When GaSbTe [Pnma] is calculated with rev-vdW-DF2, the total magnetic moment per atom is 0.00 Bohr magnetons per atom. When monoclinic CdHg$_{2}$Cs$_{2}$Se$_{3}$S [C2/m, monoclinic] is calculated with r2SCAN meta-GGA, the total magnetic moment per atom is 0.00 Bohr magnetons per atom. We ran r2SCAN+U on triclinic VFeO$_{4}$ and found that its ρ$_{calc}$ is 3.64 g/cm³ and its energy above the lowest-energy combination of other phases is 0 meV/atom. In the lab, it shows a density of 3650 kg/m³. We ran r2SCAN meta-GGA on a (10$\bar{1}$0) slab of hexagonal W$_{5}$B$_{2}$C$_{4}$ [P6$_{3}$/mmc, hexagonal] and found that its work function Φ is 5.04 eV. We ran r2SCAN+rVV10 on trigonal NaC$_{3}$ [P$\bar{3}$m1, trigonal] and found that its bulk modulus B$_{0}$ is 76 GPa. When rhombohedral LaB$_{3}$O$_{6}$ [R3, rhombohedral] is calculated with r2SCAN meta-GGA, the volume is 8.7 Å3/atom. When LaB3O6 (C2/c) is measured, the volume is 10.60 Å³/atom (diffraction). We ran r2SCAN+U on orthorhombic VCrO$_{4}$ [Imma, orthorhombic] and found that its shear modulus is 86 GPa and its Young's modulus of elasticity is 216 GPa. We ran a learned potential, on a structure that the potential relaxed and DFT didn't on orthorhombic Cd$_{2}$AgTlTe$_{4}$ [Pmn2$_{1}$, orthorhombic] and found that its mean atomic volume of the structure optimised with a machine-learned potential and not with DFT is 33.77 Å3/atom, its E$_{f}$ (MLIP energy and geometry, not DFT-relaxed) is -0.310 eV/atom and its ΔE$_{MLIP}$ vs. competing phases (MLIP-relaxed, not DFT-relaxed) is 29 meV/atom. When triclinic AlGa$_{3}$La$_{2}$N$_{6}$ [P1, triclinic] is calculated with DFT (PBEsol), the high-frequency dielectric constant is 6.74, the frequency of the lowest-lying optic mode at the zone centre is 90 cm^-1, the frequency of the highest optical mode at the Γ point (LO–TO splitting included) is 739 cm^-1 and the average polar-mode frequency ⟨ω⟩ is 194 cm^-1. When tetragonal CdAgRbTe$_{2}$ [I$\bar{4}$m2, tetragonal] is calculated with HSE06+D3, the ΔE$_{f}$ is -0.67 eV/atom. When tetragonal Sn$_{4}$As$_{3}$Se [I4/mmm, tetragonal] is calculated with DFT (PBEsol), the ρ$_{calc}$ is 6.75 g/cm³, the energy above the lowest-energy combination of other phases is 18 meV/atom and the electronic density of states at the Fermi level N(E$_{F}$) is 0.36 per eV per atom. When a (21$\bar{3}$1) slab of hexagonal V$_{3}$B$_{7}$ [P6/m, hexagonal] is calculated with r2SCAN meta-GGA, the work function Φ is 4.30 eV. When trigonal Zr$_{2}$Hf$_{2}$C$_{3}$Cl$_{2}$ [P$\bar{3}$m1, trigonal] is calculated with Meep, on r2SCAN+D4, the ER of the wire-grid polarizer (WGP) at 193 nm is 35.3 dB and the transmittance of the wire-grid polariser at a wavelength of 193 nm is 26 %. When Lu4B6O15 [R3] is calculated with r2SCAN meta-GGA, the ρ$_{calc}$ is 4.78 g/cm³, the energy above the lowest-energy combination of other phases is 133 meV/atom and the cohesive energy of the solid is 6.94 eV/atom. We ran r2SCAN+rVV10 on a (10$\bar{1}$1) slab of trigonal ScLuTe$_{2}$ [P$\bar{3}$m1, trigonal] and found that its surface energy is 0.97 J/m2. We ran the Boltzmann equation for a metal (on r2SCAN's electron-phonon coupling, with PBEsol's spin-orbit correction) on V2MoRe [Fm-3m] (spin-orbit: if heavy) and found that its phonon-limited electrical resistivity at 300 K is 5.64 uOhm cm, its phonon-limited resistivity at 300 K along the most conductive direction (r2SCAN, with any spin-orbit correction) is 5.64 uOhm cm, its resistivity along the most resistive direction divided by that along the least resistive (r²SCAN, any spin-orbit correction included) is 1.00, its electronic mean free path ℓ at T = 300 K from r²SCAN, with any spin–orbit coupling correction included is 16.3 nm, its Drude relaxation time at 300 K (r2SCAN, with any spin-orbit correction) is 19.0 fs and its line resistivity at 8 nm linewidth and 300 K (square cross-section, r2SCAN with any spin-orbit coupling correction) is 17.3 uOhm cm.